Calculated properties

Measurements on unstrained AlP (zincblende, F-43m) find a smallest direct gap of 3.63 eV (4 K, optical). tetragonal AlP (P42/mnm) (-3% [001] uniaxial strain) was studied in evGW@r²SCAN, where its theoretical direct gap E_g,dir equals 3.425 eV.
monoclinic HfTl2Br2I4 (C2/m) was studied in PBEsol0, where its theoretical direct gap E_g,dir equals 3.626 eV.
monoclinic Ga3In3Sb2P4 (Cm) ((001) biaxial strain, ε = +1.6%) was studied in r²SCAN+SOC, where its theoretical direct gap E_g,dir equals 0.324 eV.
monoclinic Sn2BaCs2Te4 (C2/m) was studied in HSE, where its theoretical direct gap E_g,dir equals 1.173 eV.
Within HISS, Cu2CdTiS2Se2 (Fmm2) is found to have a theoretical direct gap E_g,dir of 2.185 eV.
4H-Ge (-2.4% [11-20] uniaxial strain) was studied in r²SCAN0, where its theoretical direct gap E_g,dir equals 1.394 eV.
Within GGA-PBEsol, cubic Cd3MgS4 (P-43m) is found to have a theoretical direct gap E_g,dir of 1.547 eV.
Experimentally, unstrained GeBi2Te4 (R-3m) has a band gap of 0.2 eV. rhombohedral GeBi2Te4 (R-3m) (constrained to the SnBi2Te4 lattice) was studied in DD-r²SCANH, where its theoretical direct gap E_g,dir equals 1.100 eV.
Within GGA-PBEsol, Sc2InGaN4 (Amm2) is found to have a theoretical direct gap E_g,dir of 2.036 eV.
As measured, SiO2 (P42/mnm) has an optical gap of 8.75 eV (single crystal, 290 K, optical absorption threshold). Within r²SCAN+D3(BJ), orthorhombic SiO2 (C2221) is found to have a theoretical direct gap E_g,dir of 6.400 eV.
Al2B4As3Sb3 (P3m1) (on the lattice of Ga2B4As3Sb3) was studied in GGA-PBEsol, where its theoretical direct gap E_g,dir equals 0.363 eV.
Within DD-PBE0, tetragonal Ca4Ba2P2SbAs (I4mm) is found to have a theoretical direct gap E_g,dir of 2.721 eV.